Calculations on a free-standing 2D crystal of Sb2Se2Te (uniaxial ΔL/L0 = +1.5% along the in-plane direction orthogonal to a shortest lattice vector) with PBE yield a calculated band gap Eg of 0.67 eV.
Calculations on CuAu-ordered Ga2AsP (P-4m2) (on the lattice of Al2AsP) with PBE0 yield a calculated band gap Eg of 2.43 eV. Measurements on unstrained Ga2AsP (alloy, F-43m) find a band gap of 2.0 eV (300 K).
With HSE06@PBE, we obtain for Zn3S2Se (#156) a calculated band gap Eg of 2.59 eV.
Calculations on fluorite-type ruthenium oxide with HSEsol yield a calculated band gap Eg of 2.42 eV. In experiments on RuO2 (phase not stated), the band gap is 0 eV (metallic, no gap).
Calculations on rock salt germanium monoselenide with RPBE (remark: doubtful: so small a gap may close between the k-points) yield a calculated band gap Eg of 0.06 eV. Experiment gives GeSe (orthorhombic, Pnma) a band gap of 1.16 eV.
With r2SCANh, we obtain for LuSc3Ga2Al2O12 (#146) (-1.2% uniaxial deformation along [0001]) a calculated band gap Eg of 5.97 eV.
Calculations on a free-standing 2D crystal of Bi3SbSe6 (uniaxial ΔL/L0 = +1% along the in-plane direction orthogonal to a shortest lattice vector) with PBE0@PBE yield a calculated band gap Eg of 1.75 eV.
Calculations on rutile titania (+1% (001) biaxial strain, out-of-plane dimension fixed) with PBE0 yield a calculated band gap Eg of 4.08 eV. Experimentally, unstrained TiO2 (P42/mnm) has a band gap of 2.92 eV (polycrystal, 93% dense, diffuse reflectance).
With GW (G0W0 from PBE), we obtain for ordered In0.5GaAl0.5O3 (#146) (biaxially strained by -4.5% in the (0001) plane) a calculated band gap Eg of 4.89 eV.
Calculations on ScAlIn2O6 (#146) (-1.5% uniaxial deformation along [0001]) with PBE yield a calculated band gap Eg of 2.35 eV.
With TPSS, we obtain for Pb2ZnTe3 (#139) (2 GPa) a calculated band gap Eg of 0.00 eV.
With PBE+D3(BJ), we obtain for t-elemental selenium (+0.8% uniaxial deformation along [11-20]) a calculated band gap Eg of 0.43 eV. As measured, unstrained Se (P3121) has a band gap of 1.8 eV (298 K).